DFT-r2SCAN run on Ga2Al3PSb4 [R3m] finished: calculated VBM–CBM gap = 0.4 eV
DFT-PBE run on příbramite (CuSbSe2) [Pnma], -3% equibiaxial strain in (010), other strain components zero finished: calculated VBM–CBM gap = 0.5 eV; vs experiment: unstrained CuSbSe2 (Pnma): band gap 1.04 eV (powder, diffuse reflectance)
PBE0@PBE run on Al4TeSe2S [P3] finished: calculated VBM–CBM gap = 2.4 eV
PBE0@PBE run on ZnPtF6 [R-3m] finished: calculated VBM–CBM gap = 5.5 eV
rev-vdW-DF2 run on HgZnTe2 [R3m], (0001) plane strained biaxially by +2% finished: calculated VBM–CBM gap = 0.0 eV
GW (G0W0 from PBE) run on zinc-blende CdTe [F-43m] finished: calculated VBM–CBM gap = 1.3 eV; vs experiment: band gap 1.5 eV (sphalerite, at Γ)
DFT-HSE06 run on NaMgAs [P4/nmm], -1.5% [100] uniaxial strain, lateral dimensions fixed finished: calculated VBM–CBM gap = 1.8 eV
GLLB-SC run on Ba2ZrTiO6 [Pmm2] finished: calculated VBM–CBM gap = 4.5 eV; vs experiment: Ba2ZrTiO6 (alloy, Pm-3m): band gap 3.3 eV (diffuse reflectance)